Computed values

| Crystal | Symmetry | System | Theory | Remark | Result | experiment |
|---|---|---|---|---|---|---|
| Cs1 Cu1 Se4 | P2_12_12_1 | neutral Cs vacancy defect, 48-atom cell, from the pure elements | DFT-HSE06 | doubtful: it includes the strain energy of another functional's geometry | formation energy 3.53 eV | - |
| (110)-oriented Cu4 Mo1 surface | I4/mmm | 7.2 Å film | HISS | - | density of states within about 0.2 eV of the Fermi level 0.445 states/eV per atom | - |
| Al5 Mo1 | P6_322 | Cd substituting for Mo, 1 in 6 | DFT (LDA) | - | density of states within about 0.4 eV of the Fermi level 0.296 states/eV per atom | - |
| In1 Se3 Y4 | I4/mmm | - | DFT-r2SCAN | - | density of states within about 0.4 eV of the Fermi level 0.298 states/eV per atom | - |
| (110)-oriented Ca1 Cu1 Ga1 La1 surface | F-43m | 5.1 Å film | DFT-HSE06 | - | calculated band gap 0.00 eV | - |
| orthorhombic iridium monosilicide | - | - | PET-MAD-S 1.6 (machine-learned potential) | - | volume 14.4 Å³/atom | volume 13.99 Å³/atom (diffraction) |
| Mg2Cu3Zn | P63/mmc | neutral Mg-on-Zn antisite, 36-atom cell, from the pure elements | DFT (LDA) | doubtful: it includes the strain energy of another functional's geometry | formation energy 0.59 eV | - |
| Cr7 Ge1 | Im-3m | far pair | r2SCAN+SOC | doubtful: it includes the strain energy of another functional's geometry | interaction energy of the pair (negative for attraction) 1.069 eV | - |